Simulation summary

Compound	Space group	System	Theory	Remark	Electron affinity (EA) [eV]	measured
Ga₂GeSiO₇	Cm	(010)-oriented surface, 12.2 Å film	HSE06@PBE	-	4.96	-
AgInTe2	R3m	(11-20) surface, 7.0 Å film	DFT-PBEsol	-	4.51	-
alpha-germanium selenide	-	2D sheet, 4 layers	DFT (LDA)	-	3.95	GeSe (Pnma): electron affinity = 4.27 eV (ionisation energy less the band gap)
MgAl₂H₈ (magnesium alanate)	-	cadmium dopant on an aluminum site in a sheet, 1 in 8	DFT-PBE	doubtful	5.71	-
w-BN	P63mc	(10-10) surface, 11.1 Å film	DFT (LDA)	-	3.00	BN (cubic, F-43m): electron affinity = -0.3 eV
Si₃H	-	2D sheet, with F for the outermost H	HSE06@PBE	-	5.32	-
wurtzite MgTe	P63mc	(10-10) surface, 4.0 Å film	r2SCAN+D3(BJ)	-	2.64	-
LaAgO₂	R3̄m	(112̄0)-oriented surface, 7.7 Å film	PBE+D3	-	1.84	-
ordered Hf₀.₅Ti₀.₅O₂	C2/m	(100)-oriented surface, 12.1 Å film	WC	-	4.30	-
LiSbTe₂	P3̄m1	(112̄0)-oriented surface, 4.3 Å film	DFT-PBE	-	3.70	-
Ga₂AlP₂Sb	P3m1	(112̄0)-oriented surface, 4.0 Å film	DFT-PBEsol	-	3.73	-
CaF2	-	(111) film, about 13 Å thick, with Br for the outermost F	DFT-PBE	-	3.20	-
ordered Mg₀.₂₅Cd₀.₂₅Zn₀.₅O	P3m1	(112̄0)-oriented surface, 6.7 Å film	HSE06@PBE	-	4.31	-
InAl₂P₂As	Imm2	(100)-oriented surface, 8.0 Å film	PBE0@PBE	-	3.54	-
BiSb3Te6	-	sheet	DFT-PBE	-	4.38	-
Bi₂Te₃ (bismuth telluride)	R3̄m	2D sheet, 1 layer	PBE+D3(BJ)	-	4.29	Bi2Te3 (R-3m): electron affinity = 5.2 eV